Calculated properties

tetragonal lead titanium oxide [P4mm], [100]–[001] shear strain: +3.6% by HSE => calculated minimum vertical band gap 3.888 eV
ordered Al2Se1.5S0.5Te [C2] by HSE => calculated minimum vertical band gap 1.853 eV
ordered Ba0.5Ca0.5AgTeF [P4mm], P = 3 GPa by GLLB-SC => calculated minimum vertical band gap 2.810 eV
ordered Hg0.4Zn0.6S0.8Se0.2 [R3m], fixed Cd2Zn3S4Se cell by HSE => calculated minimum vertical band gap 1.347 eV
beta-trisilicon tetranitride by mBJ => calculated minimum vertical band gap 5.914 eV; vs expt.: Si3N4 (c (cubic), Fd-3m): band gap = 4.8 eV
ordered KNa0.5Li0.5ZnSe2 [C222] by LC-ωPBE => calculated minimum vertical band gap 7.303 eV
MgAsSe2Br [C2/m] by M06-SX => calculated minimum vertical band gap 2.233 eV
NaIrS2 [P-3m1] by HSE12 => calculated minimum vertical band gap 2.813 eV
RbKPtF6 [P312] by HSE => calculated minimum vertical band gap 5.149 eV
AgTeO3 [P2_1/m] by HSEsol => calculated minimum vertical band gap 3.048 eV
Sr3Ti2SnO9 [P-3m1], -3.6% uniaxial strain along [11-20] by GW (G0W0@r²SCAN) => calculated minimum vertical band gap 4.566 eV
Nowotny–Juza lithium zinc nitride, uniaxial strain ε = +0.5% along [111] by HSE06@PBE => calculated minimum vertical band gap 1.904 eV; vs expt.: unstrained LiZnN (F-43m): band gap = 1.98 eV (photoacoustic spectroscopy)